Simulation summary

As measured, MgSiN2 (Pna21) has a smallest direct gap of 6.35 eV (film, optical transmittance). orthorhombic magnesium silicon nitride (biaxial ε∥ = +2.4%, (010) plane) was studied in PBE0@PBE, where its calculated direct band gap equals 6.263 eV. IrNiSi4 [C2/m, #12] was studied in LDA, where its average DOS within approximately ±0.4 eV of the Fermi level equals 0.206 states/eV per atom. Within PBE+D3(BJ), WMo3S8 [Cm, #8] is found to have a hole effective mass (harmonic mean over directions) of 0.679 mₑ, a Voigt–Reuss–Hill shear modulus of 46.16 GPa, a Young's modulus (Voigt–Reuss–Hill average) of 111.0 GPa and a Poisson's ratio νH in the Hill approximation of 0.203. Al2AsSb [P-4m2, #115] was studied in PET-OMat-S (machine-learned potential), where its bulk elastic modulus equals 57 GPa. Within GFN1-xTB (tight binding), WMoSe4 [P-6m2, #187] (+2.4% (0001) biaxial strain, out-of-plane dimension fixed) is found to have an elastic strain energy of 12.13 meV per atom and an average in-plane stress (σxx + σyy)/2 (tensile > 0) of 3.972 GPa. Within B3LYP, Sc2Ge2Te5 [P-3m1] (-3% uniaxial strain along [1-100]) is found to have a calculated direct band gap of 1.461 eV. Within GGA-PBE, zinc blende SiGe is found to have a bulk elastic modulus of 74 GPa. Within GGA-PBEsol, scheelite-type thorium germanate (biaxial ε∥ = -0.75%, (001) plane) (remark: doubtful) is found to have a hole effective mass (harmonic mean over directions) of 1.536 mₑ.